Calculated properties

PET-OMat-S (machine-learned potential) predicts that Bi2 K3 O9 V1 (P4/mmm) has a bulk modulus B_0 of 73 GPa. AM05 predicts that ordered Sc₀.₅In₀.₅N (R3̄m) has a theoretical minimum vertical band gap of 2.429 eV. LDA gives Al1 O3 V1 (R3c) (AFM stacking of FM (0001) layers) a volume per atom of 9.0 Å^3/atom. mBJ predicts that Cu2InAlO4 (P2/m) has an effective mass of electrons of 0.65 m_e. LDA gives ordered Ta₀.₅Nb₀.₅Co₂ (R3̄m) (biaxial ε_∥ = +4.5%, (0001) plane) a net magnetization of 0.21 Bohr magnetons per atom. GW (G0W0 from PBE) predicts that hexagonal boron nitride (-1.5% biaxial strain in (0001), no Poisson relaxation) has a theoretical electronic band gap of 5.13 eV. In experiments on unstrained BN (hexagonal, P63/mmc), the band gap is 5.8 eV (298 K). GW (G0W0 from LDA) predicts that 2H-tungsten ditelluride has a theoretical electronic band gap of 1.13 eV. In the lab, WTe2 (6-layer polytype, Pmn21) shows a band gap of 0.03 eV (film, doped, 2 layers, 10 K, ARPES). WC gives Ga2 N1 P1 (Cm) a theoretical electronic band gap of 0.00 eV. PBE predicts that BaSrTi2O6 (Fm-3m) (+0.5% uniaxial strain along [110]) has a volume per atom of 12.7 Å^3/atom. PBEsol gives Mn4InAlB4 (Cmmm) (remark: doubtful: it relaxed to a cell whose proportions differ from the given one's by over 8%) a near-Fermi-level density of states (DOS, window half-width ≈ 0.2 eV) of 0.692 states/eV per atom, a spin polarization around the Fermi energy of 13.46 % and a maximum local spin moment of 0.277 μB. LDA predicts that K1 O4 Sc1 Si1 (P6₃) (lattice parameters set to KAlSiO₄ values) has a theoretical minimum vertical band gap of 4.421 eV. PBE0 predicts that Hf3 N8 Si3 (P6̄) (lattice parameters set to Ge₃Si₃N₈ values) has a theoretical electronic band gap of 2.87 eV. PBEsol gives a 2D sheet of Pt1 S2 Se2 Sn1 a minimum optical phonon frequency ω_min at the Γ point (imaginary modes negative) of 86.19 1/cm. vdW-DF2 predicts that Co1 Mn1 Ni1 Pt1 (Pmmm) has a minimum optical phonon frequency ω_min at the Γ point (imaginary modes negative) of 97.11 1/cm. r2SCAN gives Ge6 O1 (P3̄1m) (at 10 GPa) a theoretical electronic band gap of 0.00 eV. PET-OMAD-S (machine-learned potential) gives C1 N2 Nb3 (C2/m) a Voigt–Reuss–Hill shear modulus of 131.9 GPa, a Young's modulus E in the Hill approximation of 343.1 GPa, a ν (Hill average) of 0.301, a polycrystalline longitudinal sound velocity of 7.507 km s⁻¹, a transverse elastic wave velocity in the polycrystal of 4.004 km s⁻¹ and a Θ_D (elastic) of 603.9 K.